Calculated properties

We ran DFT-PBEsol on a ScInO₃(112̄0) slab in #161 (8.1 Å film) and found that its ionization potential is 6.62 eV. When the (010) surface of Ca4CTeI2 in C2/m (6.2 Å film) is calculated with DFT-PBEsol, the ionization potential is 2.31 eV. We ran DFT-PBEsol on a CdSe(112̄0) slab in #194 (6.1 Å film) and found that its ionization potential is 5.66 eV. As measured, CdSe (P63mc) has an ionisation energy of 6.65 eV. We ran DFT-PBEsol on the (100) surface of Sr2MgB2O6 in C2/m (7.9 Å film) and found that its ionization potential is 4.46 eV. When a zincblende AlSb(110) slab (13.1 Å film) is calculated with DFT-HSE06, the ionization potential is 5.28 eV. In experiments on it, the ionisation energy is 5.22 eV ((110) face). We ran DFT-PBE on a Ge₅Si₂C(112̄0) slab in #156 (3.8 Å film) and found that its ionization potential is 4.73 eV. We ran HSEsol on an InAl₂As₃(010) slab in #44 (12.4 Å film) and found that its ionization potential is 5.61 eV. We ran DFT (LDA) on a sheet of HfZrSnSe6 in Cm (2 layers) and found that its ionization potential is 5.91 eV. We ran DFT-PBEsol on the (11-20) surface of ferroelectric LiTaO3 in R3c (10.3 Å film) and found that its ionization potential is 6.85 eV. When a sheet of In₆Te₃SeS₂ is calculated with DFT-r2SCAN (remark: doubtful), the ionization potential is 5.88 eV. We ran HSE06@PBE on a sheet of Sn₂PtS₂Se₄ in #8 (2 layers) (remark: doubtful) and found that its ionization potential is 6.16 eV. We ran r²SCAN+rVV10 on an AgGaSeTe(010) slab in #8 (4.0 Å film) and found that its ionization potential is 4.41 eV. When the (100) surface of AlGaN2 in P-4m2 (14.1 Å film) is calculated with PBE0, the ionization potential is 6.77 eV. When the (001) surface of MgGeO2 in Pnma (5.0 Å film) is calculated with SCAN, the ionization potential is 6.23 eV. We ran DFT-PBEsol on the (001) surface plane of galena (PbS) in #225 (17.7 Å film) and found that its ionization potential is 4.40 eV. As measured, PbS (Fm-3m) has an ionisation energy of 5 eV (photoemission threshold). We ran DFT-PBE on the (100) surface of Al2AsSb in P-4m2 (10.6 Å film) and found that its ionization potential is 4.87 eV. When a PbSiGe₂(112̄0) slab in #156 (10.4 Å film) is calculated with DFT-PBEsol, the ionization potential is 4.65 eV. When a Li₃PS₄(100) slab in #121 (13.9 Å film) is calculated with DFT-PBEsol, the ionization potential is 5.72 eV. We ran DFT (LDA) on a sheet of WSeTe in Pnnm (2 layers) and found that its ionization potential is 4.99 eV. We ran DFT-PBEsol on the (001) surface of ε-Bi2O3 in Pccn (8.4 Å film) and found that its ionization potential is 6.40 eV. We ran DFT-r2SCAN on the (001) surface of Al4GeO8 in C2/m (7.6 Å film) and found that its ionization potential is 6.87 eV. When a MgCdHg₃S₅(100) slab in #44 (4.1 Å film) is calculated with DFT-PBEsol, the ionization potential is 5.76 eV. When a sheet of WMoS₃Se in #8 (1 layer) is calculated with DFT-PBE (remark: doubtful), the ionization potential is 5.76 eV. When a sheet of Al4Ga2Se5S is calculated with PBE0@PBE, the ionization potential is 6.81 eV.